DFT results

Formula	Symmetry	Case	observed	Theory	Remark	Result
TiNi2Si6	P-3m1, #164	-1% biaxial strain in the (0001) plane	-	r2SCAN+rVV10	-	density of states within about 0.2 eV of the Fermi energy 0.350 states/eV per atom
MgCuHfO4	Imma, #74	-	-	DFT-PBEsol	-	highest spin magnetic moment among all atomic sites 0.606 μB
Ti3Mo5	P4/mmm, #123	-1.2% biaxial strain in the (110) plane	-	HSE03	-	volume 15.4 Å³/atom
Cu2SiTe3	Cm, #8	Cm order	-	DFT (LDA)	doubtful: it includes the strain energy of another functional's geometry	heat of formation 0.15 eV per atom
NaTaF6	P42/mcm, #132	-	-	r2SCAN0+SOC	-	volume 13.5 Å³/atom
YInHf2O7	Imma, #74	on the lattice of YInIr2O7	-	DFT-PBEsol	-	ΘD (elastic) 484.4 K
FeCo6Pt7	C2/m, #12	+2% biaxial strain in the (001) plane	-	EAM (force field)	-	strain energy 8.364 meV per atom; ⟨σ∥⟩ (tension positive) 5.100 GPa
MgTi3Ru4	R-3m	-	-	DFT (r2SCAN)	-	heat of formation -0.63 eV per atom
AlB2-type CrB2	P6/mmm, #191	+3% biaxial strain in the (0001) plane, other dimensions held	-	BEEF-vdW	doubtful	magneto-crystalline anisotropy energy per atom (positive values indicate an easy axis) 0.041 meV per atom; MCA energy density (+ easy axis, − easy plane) 0.814 MJ/m³; orbital magnetic moment μL of the most magnetic species -0.027 μB; strain energy 26.38 meV per atom; ⟨σ∥⟩ (tension positive) 17.53 GPa
Li2Ba2SbBi	P-6m2	-	-	PET-MAD-S 1.6 (machine-learned potential)	-	lowest optical phonon frequency at Γ (imaginary shown as negative) 62.13 cm⁻¹
Rb3ReO4	Imm2, #44	-1.2% uniaxial strain along [001]	-	MACE-MPA-0+D3(BJ) (machine-learned potential)	doubtful: it relaxed to a cell whose proportions differ from the given one's by over 8%	volume 22.0 Å³/atom
AgFe2GaTe4	Aem2, #39	-	-	BEEF-vdW	not the ground state	net spin moment 0.82 μ_B/atom
InAl4N2As3	I-4m2, #119	-	-	PET-MAD-S 1.6 (machine-learned potential)	-	B0 95 GPa
AgTlO2	R-3m	+3.6% biaxial strain in the (11-20) plane	-	DFT-PBEsol	-	volume 16.7 Å³/atom
SeO2	Pmc21, #26	+2% biaxial strain in the (010) plane, other dimensions held	-	DSH	-	calculated lowest direct bandgap 6.623 eV; median optical transition energy E_med 10.26 eV
MoCo5	Cmmm, #65	-3% biaxial strain in the (100) plane	-	PBEsol+DMFT	-	long-time d-shell moment in the paramagnet (maximum over sites) 0.503 μB; maximum instantaneous local moment of a d shell 1.769 μB; m*/m_band 1.750
Ga4Al2NSb5	Pm, #6	-	-	DFT-PBEsol	-	density of states within about 0.4 eV of the Fermi energy 0.191 states/eV per atom
WN2	R-3m, #166	-	-	hybrid DFT (HSE06)	-	C13 301.6 GPa; C33 503.0 GPa; C44 173.5 GPa; Poisson's ratio νH in the Hill approximation 0.417; polycrystalline longitudinal sound velocity 6.016 km s⁻¹; transverse acoustic velocity vT in polycrystalline form 2.264 km s⁻¹
Fe3Ni	P2/m	+1% uniaxial strain along [100]	-	DFT-PBEsol	-	longest Ni–X distance (X = first-shell neighbor) 2.447 Å; mean strain normal to the load axis -0.182 %
Pb4SnSe5	R-3m, #166	at 1.5 GPa	-	hybrid DFT (HSE06)	-	volumetric change -2.732 %
C6H6BIO2	P-1, #2	-	volume 12.37 Å³/atom (193 K, diffraction)	r2SCAN+D3(BJ)	-	volume 11.7 Å³/atom
BaMgBiF	P4/nmm, #129	-	-	SOGGA	-	effective mass of electrons 0.32 m_0
Co3PtAl2	Cm, #8	-	-	DFT-PBEsol	-	volume 12.1 Å³/atom
PS3F	Pc, #7	+1.2% biaxial strain in the (100) plane	-	HSE06+D3	-	calculated lowest direct bandgap 3.469 eV; hole effective mass (harmonic mean over directions) 1.395 m_0